First-principles data

Within DFT-HSE06, Pd4Ag2ZnGa in P4/mmm, #123 (remark: without LO-TO splitting) is found to have a highest-frequency Γ mode without LO–TO splitting of 221 cm-1.
Tl2RbAsF6 in Fm-3m, #225 was studied in DFT-PBEsol (remark: without LO-TO splitting), where its highest-frequency Γ mode without LO–TO splitting equals 489 cm-1.
Within PET-MAD-S 1.6+D3(BJ) (machine-learned potential), IrTeF in P3m1, #156 (remark: without LO-TO splitting) is found to have a highest-frequency Γ mode without LO–TO splitting of 270 cm-1.
AgIn3P2Te2 in P-4m2, #115 was studied in DFT-r2SCAN (remark: without LO-TO splitting), where its highest-frequency Γ mode without LO–TO splitting equals 306 cm-1.
Within DFT-HSE06, MgIrRuMnC in Pmmm (remark: not the ground state; without LO-TO splitting) is found to have a highest-frequency Γ mode without LO–TO splitting of 665 cm-1.
Pb4Hg2Se5Te in P-3m1, #164 was studied in DFT-PBEsol (remark: without LO-TO splitting), where its highest-frequency Γ mode without LO–TO splitting equals 148 cm-1.
C18H14O2Se2 in P-1, #2 was studied in rVV10 (remark: without LO-TO splitting), where its highest-frequency Γ mode without LO–TO splitting equals 3104 cm-1.
Al6MoO12 in R-3, #148 was studied in MACE-MPA-0+D3(BJ) (machine-learned potential) (remark: without LO-TO splitting), where its highest-frequency Γ mode without LO–TO splitting equals 824 cm-1.
C4HClN2S2 in P21/c, #14 (under an applied pressure of 1.5 GPa) was studied in rVV10 (remark: without LO-TO splitting), where its highest-frequency Γ mode without LO–TO splitting equals 3083 cm-1.
KHgPS4 in I-4, #82 was studied in PET-MAD-S 1.6+D3(BJ) (machine-learned potential) (remark: doubtful: it relaxed to a cell whose proportions differ from the given one's by over 8%; without LO-TO splitting), where its highest-frequency Γ mode without LO–TO splitting equals 527 cm-1.
Within DFT-PBEsol, KNaAl2Ge2 in P4mm, #99 (under an applied pressure of 8 GPa) (remark: without LO-TO splitting) is found to have a highest-frequency Γ mode without LO–TO splitting of 364 cm-1.
Within r2SCAN+rVV10, CO2 in P42/mnm, #136 (under an applied pressure of 1 GPa) (remark: without LO-TO splitting) is found to have a highest-frequency Γ mode without LO–TO splitting of 2367 cm-1. In the lab, CO2 (alpha-CO2 (cubic), Pa-3) shows a highest zone-centre phonon of 2344 cm⁻¹ (film, 65 K, infrared transmission spectroscopy).
YLuBi2 in P4/mmm, #123 (in the YUBi2 lattice) was studied in DFT-r2SCAN (remark: without LO-TO splitting), where its highest-frequency Γ mode without LO–TO splitting equals 130 cm-1.
InGa5P2Bi4 in P3m1, #156 was studied in MACE-MPA-0 (machine-learned potential) (remark: without LO-TO splitting), where its highest-frequency Γ mode without LO–TO splitting equals 343 cm-1.
Nb3Ag in Pm-3n, #223 was studied in DFT-HSE06 (remark: without LO-TO splitting), where its highest-frequency Γ mode without LO–TO splitting equals 194 cm-1.
Ti6N6TeS2 in P-31m, #162 was studied in PET-MAD-S 1.6 (machine-learned potential) (remark: without LO-TO splitting), where its highest-frequency Γ mode without LO–TO splitting equals 625 cm-1.
Ni2TiO4 in Fd-3m was studied in MACE-MPA-0 (machine-learned potential) (remark: without LO-TO splitting), where its highest-frequency Γ mode without LO–TO splitting equals 726 cm-1.
Within DFT-PBEsol, CrCuAl in I4mm (remark: not the ground state; doubtful; without LO-TO splitting) is found to have a highest-frequency Γ mode without LO–TO splitting of 343 cm-1.
Within DFT-r2SCAN, KTlHg2Sb2 in P-3m1, #164 (remark: without LO-TO splitting) is found to have a highest-frequency Γ mode without LO–TO splitting of 130 cm-1.
Nb3Mn5Co3Zn in P3m1, #156 was studied in DFT-PBEsol (remark: without LO-TO splitting), where its highest-frequency Γ mode without LO–TO splitting equals 368 cm-1.
Within MACE-MPA-0 (machine-learned potential), CrNi3 in P63/mmc, #194 (remark: not the ground state; without LO-TO splitting) is found to have a highest-frequency Γ mode without LO–TO splitting of 265 cm-1.
Y2Pt4PbGa in P-3m1 was studied in PET-OMat-S (machine-learned potential) (remark: without LO-TO splitting), where its highest-frequency Γ mode without LO–TO splitting equals 161 cm-1.
Within PET-OMat-S (machine-learned potential), B1 ZrN (remark: without LO-TO splitting) is found to have a highest-frequency Γ mode without LO–TO splitting of 462 cm-1.
Within SevenNet-l3i5 (machine-learned potential), ZnInSbSe in R3m, #160 (remark: without LO-TO splitting) is found to have a highest-frequency Γ mode without LO–TO splitting of 195 cm-1.
Within DFT-PBEsol, Pd5P in Cmme, #67 (remark: without LO-TO splitting) is found to have a highest-frequency Γ mode without LO–TO splitting of 245 cm-1.
Rb2MnH4 in I4/mmm, #139 was studied in DFT-PBEsol (remark: not the ground state; without LO-TO splitting), where its highest-frequency Γ mode without LO–TO splitting equals 1102 cm-1.
Within DFT-PBEsol, Fe4CoPd2Ni in I4/mmm, #139 (remark: without LO-TO splitting) is found to have a highest-frequency Γ mode without LO–TO splitting of 304 cm-1.
Co2Sn3Pb in Fmm2, #42 was studied in PET-OMat-S (machine-learned potential) (remark: without LO-TO splitting), where its highest-frequency Γ mode without LO–TO splitting equals 198 cm-1.
InAg2Sn4 in C2/m was studied in PET-OMat-S (machine-learned potential) (remark: without LO-TO splitting), where its highest-frequency Γ mode without LO–TO splitting equals 132 cm-1.
La2Li3AlPb4 in P-4m2 was studied in PET-OMat-S (machine-learned potential) (remark: without LO-TO splitting), where its highest-frequency Γ mode without LO–TO splitting equals 447 cm-1.
ZrSi5C3Ge3 in P3m1 was studied in PET-MAD-S 1.6 (machine-learned potential) (remark: without LO-TO splitting), where its highest-frequency Γ mode without LO–TO splitting equals 822 cm-1.
SrAu2GeS4 in I222, #23 was studied in SevenNet-l3i5 (machine-learned potential) (remark: doubtful: it relaxed to a cell whose proportions differ from the given one's by over 8%; without LO-TO splitting), where its highest-frequency Γ mode without LO–TO splitting equals 330 cm-1.